First-principles data

When the (11-20) surface plane of rhombohedral magnesium cadmium zinc sulfide (MgCdZn3S5) (R3m) (7.8 Å film) is calculated with DFT-PBEsol, the computed bandgap energy is 2.41 eV.

When a neutral lithium interstitial in monoclinic indium gallium aluminum oxide (InGa2AlO6) (Cm) (30-atom cell, from the pure elements) is calculated with DFT-PBE, the defect formation energy is -0.26 eV.

We ran MEAM (force field) on the (110) surface plane of tetragonal Mn2CoNi intermetallic (P4/mmm) (4.0 Å film) and found that its E_surf is 1.29 J m-2.

We ran revTPSS on cubic Yb4S3O (Pm-3m) and found that its hole eff. mass (directional harmonic avg.) is 0.565 m0.

When TaNbO5 (P1) is calculated with DFT-PBEsol, the computed bandgap energy is 2.74 eV.

Measurements on YTaO4 (C2/c) find a band gap of 5.0 eV (transmittance). We ran HSE06@PBE on M'-yttrium orthotantalate (P2/c) and found that its computed smallest valence-to-conduction band gap at the same k-point is 6.385 eV.

We ran PET-OMAD-S (machine-learned potential) on trigonal Sn2GeSi (P3m1) and found that its C44 is 17.30 GPa, its ν_H is 0.328, its Vickers hardness H_V from an empirical formula is 2.988 GPa, its polycrystalline longitudinal sound velocity is 3.897 km/s, its shear sound speed (polycrystalline) is 1.971 km/s and its elastic-constant Debye temperature T_D is 217.8 K.

Experiment gives CsCl (Pm-3m) a volume of 34.84 Å³/atom (diffraction). We ran PET-OMat-S (machine-learned potential) on CsCl (Pm-3m) and found that its volume is 37.3 Å^3/atom.